Calculated properties

MACE-MPA-0 (machine-learned potential) gives NbZn6Sn (P4/mmm) an average volume per atom of 16.6 Å^3/atom. MACE-MPA-0 (machine-learned potential) predicts that NiW3B4 (Cm) (+5.4% shear strain between [100] and [010]) has a lowest zone-center optical phonon frequency (negative if imaginary) of 72.53 cm^-1. GGA-PBEsol predicts that trigonal YTlPbI6 (P312, No. 149) has an average volume per atom of 44.1 Å^3/atom. r2SCAN+D3(BJ) gives tetragonal OF2 (I41/amd, No. 141) (remark: doubtful: two programs disagree under rVV10) an average volume per atom of 16.5 Å^3/atom. r²SCAN gives rhombohedral LiAuH2 (R-3m, No. 166) an average volume per atom of 10.7 Å^3/atom. GGA-PBEsol gives PdAu2In (P4/mmm) an average DOS within approximately ±0.2 eV of the Fermi level of 0.423 states/eV per atom, an average Fermi velocity of 7.026 10⁵ m/s, a Hill shear modulus of 30.87 GPa, a modulus of elasticity (Hill average) of 86.87 GPa, a second-order elastic constant C11 of 182.9 GPa and a second-order elastic constant C12 of 138.3 GPa. r²SCAN predicts that tetragonal CsRbCa2AsSb (P4mm, No. 99) has a theoretical energy gap of 2.00 eV. GGA-PBEsol predicts that tetragonal CaY4 (I4/m, No. 87) has a ρ(300 K) of 59.9 micro-ohm cm. HSE gives Ga3BP4 (P-4m2) (+0.75% biaxial strain in the (001) plane) a strain perpendicular to the (001) plane of -0.544 %. GGA-PBEsol predicts that AgZn2 (P-3m1) has a lowest zone-center optical phonon frequency (negative if imaginary) of 76.98 cm^-1. GGA-PBEsol predicts that triclinic Ru3As7P5 (P1, No. 1) (uniaxial strain ε = +3% along [010]) (remark: doubtful) has a static dielectric constant of 26.5. r2SCAN+SOC predicts that TiW3CN3 (Pmm2) has a formation enthalpy of -0.71 eV atom⁻¹. GGA-PBEsol gives rhombohedral NaAgC2N2 (R-3m, No. 166) a lattice parameter a of 3.622 Å, a unit-cell edge length c of 27.20 Å, a ρ_calc of 2.948 g/cm³, an average nearest-neighbor distance of 1.529 Å and an average bond length from Na to its 6 closest atoms of 2.493 Å. Experiment gives GdTaO4 (P2/c) a volume of 12.61 Å³/atom (diffraction). PET-OMat-S (machine-learned potential) gives GdTaO4 (P2/c) an average volume per atom of 13.0 Å^3/atom. GGA-PBEsol gives tetragonal K2NaNbO4 (I-4, No. 82) a theoretical direct band gap of 3.920 eV. PET-OMAD-S (machine-learned potential) predicts that rhombohedral Cd3MgS3Te (R3m, No. 160) has a formation enthalpy of -0.71 eV atom⁻¹. GGA-PBEsol predicts that rhombohedral CsRb2SbF6 (R3, No. 146) has a theoretical direct band gap of 4.297 eV. vdW-DF2 gives cubic TiS2 (remark: without LO-TO splitting) a highest-frequency Γ mode without LO–TO splitting of 351 cm^-1. r²SCAN predicts that orthorhombic LaNiIn2Si (Imm2, No. 44) (cell parameters taken from LaPdIn2Si) has a lowest zone-center optical phonon frequency (negative if imaginary) of -38.15 cm^-1. GGA-PBEsol gives monoclinic Nb6C2ON3 (Cm, No. 8) an average volume per atom of 11.5 Å^3/atom. GGA-PBEsol predicts that monoclinic Cd2Zn4S2TeSe3 (C2, No. 5) (cell parameters taken from Mg2Zn4S2TeSe3) has a lowest zone-center optical phonon frequency (negative if imaginary) of 48.62 cm^-1. GGA-PBEsol predicts that Ag2InAlSe4 (I-4) has a theoretical direct band gap of 0.446 eV. r²SCAN predicts that rhombohedral Ag2HfWO6 (R-3, No. 148) (remark: doubtful: two programs disagree under PBEsol) has a lowest zone-center optical phonon frequency (negative if imaginary) of 70.85 cm^-1. AM05 predicts that Hf3NbCN2 (I4mm) has an average volume per atom of 12.9 Å^3/atom. MN12-SX predicts that SrAg2PbCl6 (R-3) (+1.5% uniaxial strain along [1-100], other dimensions held) has a theoretical direct band gap of 4.750 eV. r²SCAN gives trigonal Ca2YS3 (P-3m1, No. 164) (uniaxial strain ε = -1.5% along [0001]) an average DOS within approximately ±0.2 eV of the Fermi level of 0.223 states/eV per atom, a strain energy of 1.558 meV atom⁻¹ and a uniaxial stress (tension positive) of -1.475 GPa. r²SCAN gives orthorhombic Sc2InN3 (Immm, No. 71) (remark: without LO-TO splitting) a highest-frequency Γ mode without LO–TO splitting of 559 cm^-1. GGA-PBEsol gives monoclinic Ba5Te3SSe (Cm, No. 8) (strained +1.8% in shear between [001] and [010]) a strain energy of 1.103 meV atom⁻¹ and a shear stress σ_s of 0.513 GPa. r²SCAN predicts that trigonal Ta2WTi2C5 (P3m1, No. 156) has an average DOS within approximately ±0.2 eV of the Fermi level of 0.492 states/eV per atom. Measurements on ScFeO3 (R3c) find an ordered moment of 3.71 μB (for Fe, roughly, at 5 K). mBEEF gives orthorhombic ScFeO3 (Amm2, No. 38) (remark: not the ground state) a maximum site-projected spin moment of 4.102 μ_B. DFT-LDA gives monoclinic VNi (P21/m, No. 11) a formation enthalpy of -0.19 eV atom⁻¹. SevenNet-0+D3(BJ) (machine-learned potential) predicts that trigonal In2GaAsSb2 (P3m1, No. 156) has a formation enthalpy of -0.09 eV atom⁻¹.